DFT results

CaYAgSe3 (Cmcm) was studied in TASK, where its calculated direct band gap equals 2.551 eV. Li3InAl2Te6 (I-4) was studied in MVS, where its hole effective mass (harmonic mean over directions) equals 0.555 mₑ. Mo2O3 (R-3c) (+1% uniaxial strain parallel to [11-20]) was studied in HSE06, where its near-Fermi-level density of states (DOS, window half-width ≈ 0.2 eV) equals 0.107 states/eV per atom. Li2IrIn (F-43m) was studied in BEEF-vdW, where its near-Fermi-level density of states (DOS, window half-width ≈ 0.2 eV) equals 0.328 states/eV per atom and its avg. Fermi velocity vF equals 7.619 10⁵ m/s. Within r²SCAN, BaAgInGa2 (Imm2) is found to have a ρ(300 K) of 20.3 μΩ·cm. Within PET-OMAD-S (machine-learned potential), Ag2CuIn (P4/mmm) is found to have an arithmetic mean of the Voigt and Reuss shear moduli of 25.63 GPa, a VRH Young's modulus of 70.97 GPa, a C11 of 116.9 GPa, a C12 of 98.42 GPa, a C13 of 91.01 GPa and a C33 of 128.5 GPa. Heusler ScCo2Sn (at 20 gigapascals) was studied in optB88-vdW+SOC, where its net magnetic moment μ equals 0.25 Bohr magnetons per atom. Measurements on ScCo2Sn (Fm-3m) at ambient pressure find a saturation moment per atom of 0.255 μB (at 4.2 or 5 K). Within r2SCAN+rVV10, 2H-MoTe2 (P6_3/mmc) (-1.5% uniaxial strain parallel to [0001]) is found to have a volume of 25.5 Å3/atom. Measurements on unstrained MoTe2 (P63/mmc) find a volume of 24.96 Å³/atom (diffraction).